DFT results

AlGa2Ir3 (P4/mmm); DFT (PBEsol); electrical resistivity at 300 K 11 μΩ·cm
AlIn3P3Sb (R3m); DFT (PBEsol); volume per atom 26 Å^3/atom
Al2CoRh3Ni2 (Fmmm); N12; near-Fermi-level density of states (DOS, window half-width ≈ 0.4 eV) 1.005 states/eV per atom; spin polarization near the Fermi level -21.10 %; maximum site-projected spin moment 1.212 Bohr magnetons
Al3AsSb2 (P3m1), biaxially strained by -0.8% in the (0001) plane; DFT (r2SCAN); elastic strain energy 1.480 meV/atom; mean in-plane stress σ_∥ (positive = tensile) -1.097 GPa
Zr4YO9 (P1), under 7.5 GPa; PET-OMat-S (machine-learned potential) (remark: without LO-TO splitting); highest phonon wavenumber at q = 0 (without LO–TO splitting) 622 1/cm
Al3CoIr2Ti3 (P-62m); BLYP; net spin moment 0.0 μB/atom
Au2Nb3Ti3 (R32); DFT (PBEsol); volume per atom 17 Å^3/atom
Hf2SiO (P63/mmc); DFT (PBEsol) (remark: without LO-TO splitting); highest phonon wavenumber at q = 0 (without LO–TO splitting) 463 1/cm
Al2Ga2PAsSb2 (Amm2); TM (remark: doubtful: the cell isn't fully relaxed); heat of formation -0.2 eV per atom
RuSrTeO6 (P312), -2.4% uniaxial strain parallel to [0001]; r2SCAN+SOC; net spin moment 0.2 μB/atom
Mo4Nb3Ta (Pmm2); PET-OMAD-S (machine-learned potential); bulk modulus K 211 GPa
SnCuO3 (Pmma); r2SCAN+D3(BJ) (remark: doubtful: a reported test of magnetic order or of stability may not show what is said of it); highest Γ-point phonon frequency of the simulation cell 646.2 1/cm
AlTlMgSeTe3 (P1); hybrid DFT (HSE06); heat of formation -0.6 eV per atom
TaLiN2 (I-42d); hybrid DFT (HSE06); volume per atom 13 Å^3/atom
Ba2CN2BrI (Cm), under 3 GPa; DFT (r2SCAN); d_max from Br to its first coordination shell 3.318 Å; relative change in volume ΔV/V_0 -10.22 %
Al4AsS3 (I4/mmm); DFT (r2SCAN); cell parameter a 5.177 Å; cell parameter along the c axis 10.34 Å; volumetric mass density 3.345 g/cm3; mean nearest-neighbour (NN) spacing 2.584 Å; shortest S–X distance (X in the first shell) 2.584 Å; d_max from S to its first coordination shell 2.588 Å
Mg2AsP7 (P1), biaxially strained by -1% in the (001) plane; r2SCAN+D3(BJ); elastic strain energy 1.542 meV/atom; mean in-plane stress σ_∥ (positive = tensile) -1.264 GPa
GaInSe2I2 (Cm); HSE06+D3(BJ); heat of formation -0.8 eV per atom
SiSe2 (Ibam); rVV10 (remark: doubtful: it relaxed to a cell whose proportions differ from the given one's by over 8%; without LO-TO splitting); highest phonon wavenumber at q = 0 (without LO–TO splitting) 467 1/cm [lab value: highest zone-centre phonon 515 cm⁻¹ (bulk chain structure of edge-sharing tetrahedra, Raman)]
Y2O2Te (I4/mmm); PET-MAD-S 1.6 (machine-learned potential); mean κ_lat (T = 300 K) 11.43 W/m-K; κ_L (⊥ c, 300 K) 14.14 W/m-K; c-axis component of the lattice thermal conductivity tensor at 300 K 5.987 W/m-K; directionally averaged lattice thermal conductivity at 300 K without isotope scattering 11.67 W/m-K
TiScP2 (R-3m); RPA@r2SCAN; heat of formation -1.4 eV per atom
Ti2W2Co2CuPt (Fmmm); SevenNet-l3i5 (machine-learned potential) (remark: doubtful: it relaxed to a cell whose proportions differ from the given one's by over 8%); volume per atom 14 Å^3/atom
Ga2Cu2STe3 (C2); N12; polycrystalline transverse sound velocity 2.214 km s⁻¹; Debye temperature (elastic) 252.8 K
SbOCl2Br (C2/m); r2SCAN+D3(BJ); avg. NN distance at the Sb site (2 neighbors) 1.927 Å